Computed values

Formula	Symmetry	Theory	Shear modulus [GPa]	Young's modulus [GPa]	lab value
RbCl (rubidium chloride)	P63/mmc, hexagonal	r2SCAN	8	20	RbCl (Fm-3m): Young's modulus = 19 GPa (polycrystal, 298 K); RbCl (rock salt, Fm-3m): shear modulus = 7.63 GPa (295 K, Hill average from single-crystal stiffnesses, ultrasonic pulse)
HgSe3	C2, monoclinic	r²SCAN+rVV10	13	33	-
MgCo2MnO6	R3, rhombohedral	r²SCAN+U	131	325	-
MgNiO2	P42/mmc, tetragonal	r²SCAN+U	123	303	-
Ti3GaC2	P63/mmc	r2SCAN	137	324	-
In3SbTe2	Immm	r²SCAN+rVV10	27	68	-
perovskite strontium tin oxide	Pnma, orthorhombic	r2SCAN	86	218	-
MgAg3	R-3m, rhombohedral	r2SCAN	26	72	-
Y5Mg4In17Sn4N30	P3, trigonal	r2SCAN	51	136	-
MnAl2O4 (manganese(II) aluminate)	P4122, tetragonal	r²SCAN+U	110	280	MnAl2O4 (Fd-3m): shear modulus = 88.7 GPa (single crystal, Brillouin scattering)
TaW3C4	P-6m2	r2SCAN	248	609	-
Sc2Ir4ZnAl	P4/mmm, tetragonal	r2SCAN	93	242	-